DFT results

* alpha-molybdenum diboride (P6/mmm, No. 191), +3% (11-20) biaxial strain, out-of-plane dimension fixed: PBEsol average DOS within approximately ±0.2 eV of the Fermi level 0.523 states/eV per atom, mean carrier speed at the Fermi energy 6.121 10⁵ m/s, strain energy 34.20 meV atom⁻¹, half-trace of the in-plane stress tensor (compression negative) 19.75 GPa
* W2Ca3O7 (I4/mmm, No. 139): HSE06 average DOS within approximately ±0.4 eV of the Fermi level 0.279 states/eV per atom
* Al2B2P3As (P3m1, No. 156): RPA@r2SCAN formation energy -0.27 eV per atom
* Fe7Ni (Cmmm): vdW-DF-C09 average DOS within approximately ±0.2 eV of the Fermi level 1.002 states/eV per atom, spin polarization ratio near the Fermi energy 19.88 %, maximum local spin moment 2.332 μ_B
* GaMg5Mn2 (Pbam, No. 55): MS0 average DOS within approximately ±0.4 eV of the Fermi level 0.508 states/eV per atom, spin polarization ratio near the Fermi energy -32.21 %, maximum local spin moment 3.981 μ_B
* SrH2 (P63/mmc): HSE06 a 4.106 Å, cell parameter along the c axis 5.706 Å, mass per unit volume 3.573 g cm⁻³, mean nearest-neighbor separation 2.503 Å; vs measured: SrH2 (distorted PbCl2 type, Pnma): density 3.27 g/cm³
* InSbSeTe2 (R3m, No. 160), under 2 GPa pressure: rev-vdW-DF2 volume 28.6 A^3/atom
* AlRhMo2 (P4/mmm, No. 123): HSE06 formation energy -0.19 eV per atom
* SnCuPd (P4/nmm, No. 129): PBEsol volume 16.4 A^3/atom
* PdNi3 (Imm2), spins alternating (100) planes: PBEsol average DOS within approximately ±0.4 eV of the Fermi level 2.464 states/eV per atom, maximum local spin moment 0.000 μ_B, total energy minus that of the run with ferromagnetic starting moments 62.40 meV per Ni atom
* WScMg2O6 (R3, No. 146): vdW-DF-cx formation energy -2.94 eV per atom
* Ga2TeSe2 (P1, No. 1), +1.2% (001) biaxial strain: SevenNet-l3i5+D3(BJ) (machine-learned potential) volume 27.3 A^3/atom; vs measured: unstrained Ga2TeSe2 (I41md): volume 28.26 Å³/atom (diffraction)